Task: estimate the DFT-HSE06 result for Sr6InAl (I4/mmm).
Answer: calculated band gap 0.00 eV

Q: What does r²SCAN+rVV10 give for Nb2 O8 Ti1 V1 (#44)?
A: The mean density of states in a window of roughly ±0.4 eV centred on E$_F$ is 0.335 states/eV per atom, the spin polarization around the Fermi energy is 69.73 % and the highest spin magnetic moment among all atomic sites is 1.863 μ_B.

Q: What does DFT-r2SCAN give for B1 K1 Na2 O3 (#59)?
A: The unit-cell parameter a is 5.581 Å, the b-axis length is 5.983 Å and the lattice parameter c is 5.550 Å.
As measured, it has a = 5.602, b = 6.039, c = 5.568 Å (diffraction, on the paper's own axes).

Task: estimate the WC result for In on the Al site (next to 2 As and 2 P) in Al2 As3 Ga2 P1 (#38) (1 in 8) (remark: doubtful: it includes the strain energy of another functional's geometry).
Answer: ΔE$_{sub}$ 0.61 eV

Task: estimate the DFT-HSE06 result for the neutral Cs self-interstitial in Cs1 F2 (#139) (30-atom cell).
Answer: calculated max. energy gap near E$_F$ 3.508 eV, calculated energy of the lowest unoccupied state relative to the highest occupied state 3.508 eV, net magnetic moment of the simulation cell (spin only) 1 μ_B and highest spin magnetic moment among all atomic sites 0.485 μ_B

Q: What does SCAN+rVV10 give for NaLi3Ti4Ir4Sn4 (P-43m) (remark: doubtful: it includes the strain energy of another functional's geometry)?
A: The energy of mixing ΔE$_{mix}$ (reference states: LiTiIrSn and NaTiIrSn, both in space group F$\bar{4}$3m) is 6.463 meV per atom.

Q: What does DFT-r2SCAN give for I6 Mn1 Rb2 (#225)?
A: The unit-cell parameter a is 11.34 Å, the ρ$_{calc}$ is 4.492 g/cm^3, the mean NN distance is 3.007 Å and the minimum interatomic distance is 2.719 Å.

Task: estimate the rVV10 result for the neutral Se vacancy (site 1 of 3) in Pt3 S2 Se3 Te1 (#156) (36-atom cell, from the pure elements).
Answer: formation energy 1.28 eV

Q: What does DFT-r2SCAN give for Ge1 Mn1 N1 V2 (#140)?
A: The net spin moment is 0.46 μB/atom.

Task: estimate the DFT-HSE06 result for Mn on the Ti site (next to 1 Rh and 12 Ti) in Rh1 Ti5 (#123) (1 in 20).
Answer: mean density of states in a window of roughly ±0.4 eV centred on E$_F$ 0.740 states/eV per atom

Q: What does DFT-r2SCAN give for In substituting for Al in 2H-CuAlO2 (P63/mmc) (1 in 18)?
A: The calculated max. energy gap near E$_F$ is 2.160 eV and the calculated energy of the lowest unoccupied state relative to the highest occupied state is 2.160 eV.

Q: What does r²SCAN+rVV10 give for Cu on the Nb site (site 2 of 2) in NbSe$_2$ (niobium diselenide) (#194) (1 in 12)?
A: The mean density of states in a window of roughly ±0.4 eV centred on E$_F$ is 0.626 states/eV per atom.

Q: What does LAK give for Al1 Cu1 Ir1 Nb1(110) (#216) (8.7 Å film)?
A: The workfunction is 4.53 eV.

Q: What does SOGGA give for the (110) surface of TiNb (P4/mmm) (7.2 Å film)?
A: The mean density of states in a window of roughly ±0.2 eV centred on E$_F$ is 1.722 states/eV per atom.

Q: What does SevenNet-0 (machine-learned potential) give for In on the Ga site (next to 6 Ga, 6 Pd and 1 Pt) in Ga4 Pd3 Pt1 (#146) (1 in 16)?
A: The ΔE$_{sub}$ is 0.52 eV.

Q: What does DFT-PBEsol give for Al3 Cu2 Ni1 Sc2 Zr1 (#38)?
A: The formation energy per atom is -0.54 eV per atom.